Simulation summary

Crystal; Space group; System; Functional; Remark; Calculated band gap [eV]; measured
WMoSe2S2; P-6m2; 2 + 2 superlattice; GW (G₀W₀@PBE); -; 1.22; WMoSe2S2 (alloy, P63/mmc): optical gap = 1.74 eV (nanostructure, UV-Vis absorbance)
lead iodide PbI2; -; free-standing 2D crystal, two layers, turned 180°, I over a deeper I; HSEsol; -; 3.10; -
Sb2Se2Te; -; free-standing 2D crystal; HSE06; -; 1.21; -
vanadium chromium molybdenum nitride VCrMo2N4; P-3m1; 2 + 2 superlattice; PBEsol; doubtful; 0.00; -
intermetallic PdCuSnBi; P3m1; -; r²SCAN; -; 0.00; -
FeSeS; Pmn21; -; HSEsol; -; 1.67; -
intermetallic IrNi2Cu3; P3m1; -; AM05; -; 0.00; -
GeSSe; P3m1; -; r²SCAN+D3(BJ); -; 0.37; -
scandium aluminum indium nitride Sc4AlInN6; Pmmn; 2 + 2 superlattice; PBE; -; 0.94; -
Bi2SeTe2; -; sheet, two layers, turned 180°, Te over Se; PBEsol; -; 0.49; -
intermetallic AuCu2; P-3m1; -; r²SCAN; -; 0.00; -
molybdenum sulfide MoS2; -; free-standing 2D crystal, two layers, parallel, S over S; LDA; -; 1.54; -
Nb3Sb; Pm-3n; -; WC; -; 0.00; band gap = 0 eV (A15, a metal, no gap)
intermetallic AgSn; R-3m; -; r²SCAN; -; 0.00; -
ordered Cd0.5Hg0.5S; Pmn21; -; GLLB-SC; -; 1.12; -
Si-I; -; -; PBE0; -; 1.87; band gap = 1.12 eV (cubic, 298 K)
ferroelectric LiTaO3; -; -; HSE06@PBE; -; 5.59; band gap = 4.7 eV
BiSbSeTe2; -; free-standing 2D crystal, two layers, parallel, Te over Bi; HSE06@PBE; -; 0.74; -
half-Heusler HfPdSn; -; -; RPBE; -; 0.44; -
indium aluminum oxide InAlO3; -; free-standing 2D crystal, two layers, turned 180°, O over a deeper O; HSE03; doubtful: the step to a band edge, which was taken from another method's bands, may not hold here; 0.00; -
InBN2; P3m1; -; HSE06@PBE; -; 1.88; -
magnesium copper oxide MgCuO2; P-6m2; -; PBEsol; -; 0.00; -
MnCdAsI; P3m1; -; r²SCAN+rVV10; -; 0.00; -
InGaS2; -; sheet; HSE06; -; 2.99; -
potassium platinum sulfide K2PtS2; Immm; -; HSE06@PBE; -; 2.42; -
cadmium iodide CdI2; -; free-standing 2D crystal, two layers, turned 180°, I over a deeper I; HSE06@PBE; -; 3.15; -
BaAgBi; P63/mmc; -; HSE06; -; 0.00; -
magnesium chloride MgCl2; -; free-standing 2D crystal, two layers, parallel, Cl over Mg; LDA; -; 5.58; -
titanium germanide TiGe; F-43m; -; PBE; -; 0.25; -
molybdenum telluride MoTe2; -; free-standing 2D crystal, two layers, parallel, Te over a hollow; HSE06; -; 1.48; -
indium sulfide InS; -; free-standing 2D crystal, two layers, turned 180°, S over S; HSE06; -; 2.41; -
Ge4S2TeSe; Pm; 2 + 2 superlattice; r²SCAN0; -; 1.44; -